Computed values

Crystal & Symmetry & Case & Method & Remark & Result & expt. \\
\hline
CaF2-type platinum dialuminide & - & - & SCAN & - & volume 17 Å³ per atom & volume 17.20 Å³/atom (diffraction) \\
Ba4Mg3Zn & P4/mmm, No. 123 & +2.4% biaxial strain in the (001) plane & DFT-PBEsol & - & volume 38 Å³ per atom & - \\
InScAl2N4 & I-4m2, No. 119 & on the lattice of YScAl2N4 & optB86b-vdW & - & hole mass (harmonic mean over directions) 0.386 m_e & - \\
Hg4ZnTe5 & R-3m & - & PET-OMat-S (machine-learned potential) & - & formation energy 0.0 eV per atom & - \\
La3Ru2Sn3 & C2/m & - & DFT (LDA) & - & theoretical band gap 0.0 eV & - \\
CrNi2Al3 & P4/mmm, No. 123 & - & PET-OMat-S (machine-learned potential) & not the ground state & volume 13 Å³ per atom & - \\
Zn7Cu & Fmmm, No. 69 & -1.5% biaxial strain in the (010) plane & hybrid DFT (HSE06) & - & mean in-plane stress, positive in tension -1.884 GPa & - \\
Ba2IrO4 & I4/mmm, No. 139 & +1% biaxial strain in the (001) plane & DFT (r2SCAN) & - & theoretical band gap 0.0 eV & Ba2IrO4 (I4/mmm): band gap 0.11 eV (film, 295 K, optical absorption edge) \\
MnB4 & Immm & +4.5% shear strain between [001] and [100] & revTPSS & - & magnetic moment 0.1 μB per atom & - \\
Mn3Ge & P6_3/mmc, No. 194 & at 12 GPa & DFT (LDA) & - & density of states within about 0.2 eV of the Fermi level 1.490 states/eV per atom; spin polarisation near the Fermi level 48.57 %; largest spin moment on one atom 1.065 μB & Mn3Ge (P63/mmc): ordered moment 2.5 μB (for Mn, roughly, at 100 K, by neutron diffraction, on a powder) \\
Cs2SeS2 & Cmc2_1, No. 36 & - & DFT-PBEsol & - & volume 33 Å³ per atom & - \\
bcc elemental iron & - & -2.4% uniaxial strain along [111] & DFT (LDA) & - & orbital moment of the most magnetic element 0.055 μB; energy relative to the unstrained cell 8.766 meV/atom; uniaxial stress, positive in tension -10.91 GPa & - \\
Ge5Si2 & R3m, No. 160 & - & DFT-PBEsol & - & hole mass (harmonic mean over directions) 0.075 m_e & - \\
Hf2Ni2GaBi & P-4m2, No. 115 & on the lattice of Hf2Pt2GaBi & DFT (r2SCAN) & - & elastic constant C33 140.4 GPa; elastic constant C44 50.43 GPa; Poisson's ratio (Hill average) 0.185; longitudinal speed of sound in a polycrystal 3.681 km/s; transverse speed of sound in a polycrystal 2.289 km/s; elastic Debye temperature 272.7 K & - \\
V2W3Sn & Cmmm, No. 65 & - & PET-OMat-S (machine-learned potential) & - & formation energy 0.2 eV per atom & - \\
hcp zinc metal & - & - & MS2 & - & density of states within about 0.2 eV of the Fermi level 0.174 states/eV per atom; mean Fermi velocity 14.91 10⁵ m/s & - \\
Ga2SiGeO6 & P31m, No. 157 & at 12 GPa & mBEEF & - & electron effective mass 0.37 electron masses & - \\
Ga2Al4N3P3 & Cm, No. 8 & +1% biaxial strain in the (100) plane & PET-OMAD-S (machine-learned potential) & - & volume 15 Å³ per atom & - \\
RuPt4Ni3Si4 & Pm, No. 6 & - & DFT-PBEsol & - & formation energy -0.7 eV per atom & - \\
Ba4Pt & Pm-3m & +1.5% biaxial strain in the (001) plane & DFT-PBEsol & - & volume 49 Å³ per atom & - \\
Mn2Hf2CSi2 & I4/mmm, No. 139 & - & DFT-PBEsol & - & elastic constant C13 77.34 GPa; elastic constant C33 415.7 GPa; elastic constant C44 83.69 GPa; largest spin moment on one atom 0.740 μB; Poisson's ratio (Hill average) 0.251; longitudinal speed of sound in a polycrystal 6.139 km/s & - \\
NiAg6 & I4/mmm, No. 139 & - & EAM (force field) & - & volume 16 Å³ per atom & - \\
IrNi3Ag6Al2 & P3m1 & - & r²SCAN+rVV10 & - & density of states within about 0.4 eV of the Fermi level 0.553 states/eV per atom & - \\
Ga2AlN2As & Imm2 & - & DFT-PBEsol & - & volume 14 Å³ per atom & - \\